1. POF in No. 4, +2.4% [001] uniaxial strain: DFT-LDA computed band gap 3.76 eV
2. Mg₂CdZnO₄ in No. 156, (0001) biaxial strain, ε = -1.2%: GW (G0W0@r2SCAN) computed band gap 2.28 eV
3. chalcopyrite zinc germanium arsenide in No. 122: hybrid DFT (HSE06) computed band gap 1.03 eV [observed: band gap = 1.15 eV]
4. Ni₃Nb₂S₈ in No. 164: rVV10 (remark: not the ground state) computed band gap 0.00 eV
5. ordered K₀.₂₅Na₀.₇₅I in No. 65: DFT-LDA computed band gap 3.53 eV
6. C₄H₁₀N₂S₄ in No. 14, 2 GPa: PBE0 computed band gap 1.87 eV
7. Co₂Ga₂Se₅ in No. 164, 4.5 GPa: v2-sregTM computed band gap 0.00 eV
8. IrCuNi₂Al₄ in No. 166: HISS+SOC computed band gap 0.00 eV
9. UAg₂Si₂ in No. 129: DFT (PBEsol) computed band gap 0.00 eV
10. Pb₂HgTe₃ in No. 71: hybrid DFT (HSE06) computed band gap 0.00 eV
11. HfAuB₄ in No. 191: DFT-LDA computed band gap 0.00 eV
12. AgCuSe₂ in No. 14: TASK computed band gap 0.00 eV
13. RuCoNiCu2Al5 in Amm2: hybrid DFT (HSE06) computed band gap 0.00 eV
14. BaCaAl₄Se₄Te₄ in No. 21, +1.5% [010] uniaxial strain: HSEsol computed band gap 2.82 eV
15. ordered Sc₀.₆In₀.₄N in No. 71, +3% (100) biaxial strain, out-of-plane dimension fixed: HSEsol computed band gap 1.86 eV
16. Pt3Al in Pm-3m, +2% biaxial strain in the (111) plane, other dimensions held: hybrid DFT (HSE06) computed band gap 0.00 eV
17. Li₂AgF₃ in No. 164, 6 GPa: hybrid DFT (HSE06) computed band gap 4.00 eV
18. CsCuAs in No. 12, (100) biaxial strain, ε = -0.5%: hybrid DFT (HSE06) computed band gap 0.00 eV
19. Li₇TaO₆ in No. 146, shear strain of +0.75% between the [0001] and [112̄0] directions: hybrid DFT (HSE06) computed band gap 6.13 eV
20. CaZnO2 in Pmmn: hybrid DFT (HSE06) computed band gap 4.04 eV
21. Fe₆AlGaB in No. 174, ISPIN = 1: MS-PBEl computed band gap 0.00 eV
22. MgCd₂HgS₄ in No. 121, +1.6% [100] uniaxial strain: PBE0-1/3 computed band gap 3.36 eV
23. HfPdSi in No. 62, (001) biaxial strain, ε = +1.5%: DFT (r2SCAN) computed band gap 0.00 eV
24. Cr₃Se₄ in No. 2: DFT (PBEsol) computed band gap 0.00 eV